r2SCAN meta-GGA predicts that the (001) face of MnP-type ruthenium monoarsenide (thickness t = 9.5 Å) has a work function of 5.02 eV.

DFT (PBEsol) predicts that a film, in (101̄0) orientation, of CaLi₂ (approximately 11 Å thick, with Sr on the outermost Ca sites) has a work function of 2.59 eV.

DFT-LDA gives the (010) face of Pt2Mo-type VNi₂ (thickness t = 7.0 Å) a work function of 4.49 eV.

DFT (PBE) predicts that the (010) face of ScNiSi [Pnma] (thickness t = 8.0 Å) has a work function of 4.03 eV.

PW91 predicts that the (110) face of B2 ScAg [Pm3̄m] (thickness t = 4.8 Å) has a work function of 3.59 eV.

DFT (PBE) predicts that the (110) face of MoReS₂Te₂ [Imm2] (thickness t = 15.3 Å) has a work function of 4.63 eV.

optB88-vdW gives a two-dimensional crystal of TaMoSe₄ [Pmmn] (layer number N = 1) a work function of 5.55 eV.

DFT (PBEsol) predicts that the (010) face of ordered Hf₀.₅Ti₀.₅Si [P2₁/m] (thickness t = 5.5 Å) has a work function of 4.01 eV.

DFT (PBE) predicts that the (110) face of LaIrP [I4₁md] (thickness t = 7.3 Å) has a work function of 3.43 eV.

DFT (PBE) gives the (001) face of ordered Zr₀.₂Ti₀.₈N [Immm] (thickness t = 7.6 Å) a work function of 3.01 eV.

DFT (PBEsol) gives the (100) face of GaAl₂ [C2/m] (thickness t = 7.0 Å) a work function of 3.93 eV.

Experimentally, MnPS3 (layered MPS3 structure, C2/m) has a work function of 5.45 eV (few layers, 13 layers, (001) face, ARPES secondary electron cutoff). DFT-LDA predicts that a sheet of MnPS3 [C2/m] (2 layers) (remark: not the ground state) has a work function of 5.47 eV.

DFT (PBE) predicts that a film, in (001) orientation, of PdAl (approximately 7 Å thick, with Hf on the outermost Al sites) has a work function of 3.62 eV.

r2SCAN meta-GGA gives the (110) face of Li₂PdAl [F4̄3m] (thickness t = 6.5 Å) a work function of 3.64 eV.

PBEsol+D3(BJ) gives a two-dimensional crystal of AsGaSe₂Te [Cm] (layer number N = 1) (remark: doubtful) a work function of 5.14 eV.

DFT (PBEsol) predicts that the (100) face of Ni₂MnGa [I4/mmm] (thickness t = 5.6 Å) has a work function of 4.53 eV.